Within TM, La₆Al₂O [Fm-3m] is found to have a volume of 27.9 Å³ per atom. Within HSE, Hf₃Pt₂ [C2/m] (remark: doubtful: this method may have relaxed the cell to another structure than the given one) is found to have a volume of 21.2 Å³ per atom. CaHgO₂ [R-3m] (under uniaxial strain of +1.5% in the [11-20] direction) was studied in GGA-PBEsol, where its volume equals 17.1 Å³ per atom. Cd₃ZnSTe₃ [P3m1] was studied in HSE, where its volume equals 31.2 Å³ per atom. Within PET-OMAD-S (machine-learned potential), LaZnPO [P4/nmm] is found to have a volume of 17.5 Å³ per atom. Within HSE, CsMg₄Sb₃ [P4/mmm] (at 2 GPa) is found to have a volume of 30.0 Å³ per atom. half-Heusler LuNiSb [F-43m] was studied in DFT-LDA, where its volume equals 19.2 Å³ per atom. Measurements on LuNiSb (F-43m) find a volume of 20.04 Å³/atom (diffraction). Within r²SCAN+rVV10, PbCd₅Se₆ [C2/m] is found to have a volume of 23.6 Å³ per atom. ScAgSe2 [R3m] (-1.5% uniaxial strain along [0001]) was studied in r²SCAN, where its volume equals 23.7 Å³ per atom. Within PBEsol+D3, AlBN₂ [P3m1] (at 4 GPa) is found to have a volume of 8.1 Å³ per atom. KTaO3 [Amm2] was studied in PET-OMAD-S (machine-learned potential), where its volume equals 12.7 Å³ per atom. As measured, KTaO3 (Pm-3m) has a volume of 12.69 Å³/atom (298 K, diffraction). ZrSn₂S₄Se₂ [Cm] (biaxial ε∥ = -0.75%, (010) plane) was studied in r²SCAN+D3(BJ), where its volume equals 24.0 Å³ per atom. CrNi₅ [Cmmm] was studied in PET-OMat-S (machine-learned potential), where its volume equals 10.9 Å³ per atom. CsKH₂Cl₄ [I422] was studied in r²SCAN, where its volume equals 27.5 Å³ per atom. Within PET-MAD-S 1.6 (machine-learned potential), NbAlW10 [P-1] is found to have a volume of 16.0 Å³ per atom. Na2AuCoO4 [Cm] (+1.5% biaxial strain in the (100) plane) was studied in HSE12s, where its volume equals 14.5 Å³ per atom. Within BEEF-vdW, ZrTaN [P4/nmm] is found to have a volume of 14.7 Å³ per atom. Within rev-vdW-DF2, Cu3Au-type NbIr₃ is found to have a volume of 15.0 Å³ per atom. Experimentally, NbIr3 (Pm-3m) has a volume of 14.72 Å³/atom (diffraction). GaB₂As₂Sb [P3m1] was studied in GGA-PBEsol, where its volume equals 17.9 Å³ per atom. MgHfSb [P4/nmm] was studied in DFT-LDA, where its volume equals 21.7 Å³ per atom. Within r²SCAN, ZnWN₂ [P6₃/mmc] (biaxial ε∥ = -1.5%, (10-10) plane) is found to have a volume of 9.7 Å³ per atom. Within TM, LaZn₄Pd [F-43m] is found to have a volume of 17.1 Å³ per atom. MgZn₄SeTe₄ [Imm2] was studied in GGA-PBEsol, where its volume equals 27.7 Å³ per atom. Within BEEF-vdW, ZnBiI [Cmcm] (under uniaxial strain of +1.6% in the [001] direction) is found to have a volume of 40.7 Å³ per atom. Within GGA-PBEsol, Sr₂Hf₃O₈ [C2/m] is found to have a volume of 14.9 Å³ per atom. HfZrCSi [Pmn2₁] was studied in PET-MAD-S 1.6 (machine-learned potential), where its volume equals 16.6 Å³ per atom. Within WC, CuCdAlTe₃ [Cm] is found to have a volume of 29.3 Å³ per atom. scheelite strontium tungstate was studied in PET-MAD-S 1.6 (machine-learned potential), where its volume equals 14.6 Å³ per atom. O [Cmcm] (at 1.5 GPa) was studied in r²SCAN+D3(BJ), where its volume equals 10.7 Å³ per atom. Ga₃Al₅ [Cmmm] was studied in HSE (remark: doubtful: it relaxed to a cell whose proportions differ from the given one's by over 8%), where its volume equals 16.8 Å³ per atom. germanium selenide [P3m1] was studied in rev-vdW-DF2, where its volume equals 25.9 Å³ per atom. In experiments on GeSe (Pnma), the volume is 22.57 Å³/atom (diffraction). In₅Ga₂As₃P₄ [R3m] was studied in PET-MAD-S 1.6 (machine-learned potential), where its volume equals 25.3 Å³ per atom.